* ZrGeO₄ [I-4m2]: PBEsol atomic volume 12 Å³ per atom [experiment: ZrGeO4 (I41/a): volume = 10.41 Å³/atom (diffraction)]
* palmierite-type V₂Ba₃O₈, -0.5% equibiaxial strain in (0001): r2SCAN+SOC atomic volume 16 Å³ per atom [experiment: unstrained V2Ba3O8 (R-3m): volume = 15.70 Å³/atom (diffraction)]
* NaTlI2 [R3m]: LDA atomic volume 35 Å³ per atom
* Mg₂C₃ (magnesium carbide) [C2/m], +1.5% equibiaxial strain in (100): LDA atomic volume 11 Å³ per atom
* ZnInGaTe2S2 [P1]: MACE-MPA-0 (machine-learned potential) atomic volume 28 Å³ per atom
* BiLiNa₃Cs₂As [Pm]: r2SCAN atomic volume 36 Å³ per atom
* GeSO [Cm]: rVV10 atomic volume 16 Å³ per atom
* K2CdSnS4 [I-4], at 0.5 GPa: LDA atomic volume 26 Å³ per atom
* TaHf₃CN₃ [Pm-3m]: r2SCAN atomic volume 12 Å³ per atom
* Y6Ge3Se2S [C2/m], -0.75% biaxial strain in the (001) plane: r2SCAN atomic volume 24 Å³ per atom
* LaPtGa₃ intermetallic [I4mm]: PET-OMAD-S (machine-learned potential) atomic volume 20 Å³ per atom
* In₂O₃ (indium oxide) [Pbcn], uniaxial [010] strain of -0.75%: CHGNet 0.3.0 (machine-learned potential) atomic volume 13 Å³ per atom [experiment: unstrained In2O3 (R-3c): volume = 12.61 Å³/atom (diffraction)]